DFT results

When In2NAs in R3m (+3% biaxial strain in the (11-20) plane) is calculated with optB88-vdW, the density of electronic states g(E) within roughly 0.2 eV on either side of the Fermi level is 0.221 states/eV per atom. When ScNbS4 in P2/m (+1.5% biaxial strain in the (100) plane) is calculated with PBE+D3(BJ), the density of electronic states g(E) within roughly 0.2 eV on either side of the Fermi level is 0.122 states/eV per atom, the strain energy per atom is 3.782 meV per atom and the direction-averaged in-plane stress σ_ip (positive for tension) is 2.200 GPa. We ran PW91 on hcp Co (biaxial ε_∥ = +0.8%, (0001) plane) and found that its density of electronic states g(E) within roughly 0.2 eV on either side of the Fermi level is 0.904 states/eV per atom, its spin polarisation in the vicinity of the Fermi level is -64.59 %, its largest atomic spin magnetic moment is 1.564 Bohr magnetons, its strain energy per atom is 2.002 meV per atom and its direction-averaged in-plane stress σ_ip (positive for tension) is 3.641 GPa. As measured, unstrained Co (P63/mmc) has an ordered moment of 1.71 μB (powder, for Co). When NbP in Fm-3m is calculated with WC, the density of electronic states g(E) within roughly 0.2 eV on either side of the Fermi level is 0.736 states/eV per atom, the mean Fermi velocity ⟨v_F⟩ is 6.694 10⁵ m/s and the relative energy E_rel (reference: I41md structure) is 404.7 meV per atom.